Cu<sub>2</sub>As<sub>2</sub>O<sub>7</sub> (C2), under biaxial strain of +1% in the (100) plane
functional: SevenNet-l3i5 (machine-learned potential)
remark: not the ground state
V/N: 13.3 Å³ per atom
experiment: unstrained Cu2As2O7 (C2/c): volume 12.40 Å³/atom (293 K, diffraction)

hexagonal Rb3Sb (P63/mmc)
functional: PBEsol
V/N: 47.6 Å³ per atom

PtSTe (P3m1)
functional: vdW-DF-cx
V/N: 20.7 Å³ per atom

Sr<sub>3</sub>SiSe (P3m1), external pressure of 2 GPa
functional: PBE
V/N: 32.4 Å³ per atom

WS<sub>2</sub> (P6<sub>3</sub>/mmc), under biaxial strain of -1.2% in the (0001) plane
functional: PBE+D3(BJ)
V/N: 17.1 Å³ per atom
experiment: unstrained WS2 (P63/mmc): volume 17.68 Å³/atom (diffraction)

Ta<sub>2</sub>NbAl<sub>9</sub> (Fmmm), uniaxial [001] strain of -0.8%
functional: PBEsol
V/N: 15.7 Å³ per atom

Mg6ZnO7 (C2/m)
functional: SevenNet-l3i5 (machine-learned potential)
V/N: 9.7 Å³ per atom

PbSi<sub>4</sub>C<sub>5</sub> (R3m), under biaxial strain of +1.2% in the (0001) plane
functional: PBE
V/N: 12.2 Å³ per atom

Li13Sn5 (P-3m1)
functional: PET-OMAD-S (machine-learned potential)
V/N: 17.5 Å³ per atom
experiment: volume 18.20 Å³/atom (diffraction)

ErZrC<sub>2</sub> (R-3m)
functional: PBEsol
V/N: 13.6 Å³ per atom

Hf<sub>4</sub>Zr<sub>3</sub>N<sub>7</sub> (R-3m), uniaxial [0001] strain of +1%
functional: PBEsol
V/N: 11.6 Å³ per atom

Al<sub>2</sub>PAs (P3m1), under biaxial strain of -3% in the (11-20) plane
functional: SevenNet-0 (machine-learned potential)
V/N: 21.4 Å³ per atom

HfGe<sub>5</sub>N<sub>8</sub> (R-3m)
functional: PET-OMat-S+D3(BJ) (machine-learned potential)
V/N: 10.6 Å³ per atom

YInN<sub>2</sub> (C2/m), uniaxial [100] strain of -1%
functional: MACE-MPA-0 (machine-learned potential)
V/N: 13.9 Å³ per atom

CuAlO<sub>2</sub> (P4mm)
functional: PBEsol+U
remark: doubtful
V/N: 10.3 Å³ per atom
experiment: CuAlO2 (R-3m): volume 10.04 Å³/atom (diffraction)

CaSnO2Se (Amm2), at 10 GPa
functional: PBE
remark: doubtful
V/N: 16.4 Å³ per atom

Co<sub>2</sub>P<sub>2</sub>S<sub>3</sub>Se<sub>3</sub> (R3)
functional: rev-vdW-DF2
V/N: 18.8 Å³ per atom

Nb2Si3C5 (R3m), at 4 GPa
functional: PET-MAD-S 1.6 (machine-learned potential)
V/N: 11.6 Å³ per atom

ScGaAl<sub>2</sub>O<sub>6</sub> (Cm)
functional: PBEsol
V/N: 10.7 Å³ per atom

Cd2SSe (P3m1), at 1.5 GPa
functional: PBEsol
V/N: 25.8 Å³ per atom

RePt3SSe7 (P3m1)
functional: rev-vdW-DF2
V/N: 20.6 Å³ per atom

hexagonal GeSb<sub>4</sub>Te<sub>7</sub>
functional: r2SCAN+rVV10
V/N: 31.7 Å³ per atom

hexagonal Fe6 Nd1 Si6 (P6/mmm)
functional: PBE
V/N: 13.0 Å³ per atom

WC-type NbN, under biaxial strain of -1.2% in the (10-10) plane
functional: PBEsol
V/N: 10.5 Å³ per atom
experiment: unstrained NbN (P-6m2): volume 10.44 Å³/atom (diffraction)

In<sub>2</sub>PSb (P3m1), under biaxial strain of +0.5% in the (11-20) plane
functional: MACE-MPA-0 (machine-learned potential)
V/N: 31.3 Å³ per atom

B2 RuGa (Pm-3m)
functional: revTPSS
V/N: 13.3 Å³ per atom
experiment: volume 13.64 Å³/atom (diffraction)

CdZn<sub>3</sub>Se<sub>2</sub>Te<sub>2</sub> (Pm)
functional: Stillinger-Weber (force field)
V/N: 26.7 Å³ per atom

TiBiFe2O6 (R3), +1% biaxial strain in the (0001) plane
functional: MACE-MPA-0 (machine-learned potential)
V/N: 12.3 Å³ per atom

Bi<sub>2</sub>FeAlO<sub>6</sub> (R3)
functional: r2SCAN
remark: not the ground state
V/N: 11.8 Å³ per atom

Hg<sub>2</sub>BrI (I4mm), under biaxial strain of +3% in the (110) plane
functional: LDA
V/N: 31.5 Å³ per atom

MgSn<sub>2</sub>ZnO<sub>4</sub> (P4/nmm), external pressure of 2 GPa
functional: MACE-MPA-0+D3(BJ) (machine-learned potential)
V/N: 14.2 Å³ per atom

MgZnHf<sub>2</sub>O<sub>6</sub> (R3)
functional: PET-OMAD-S (machine-learned potential)
V/N: 11.4 Å³ per atom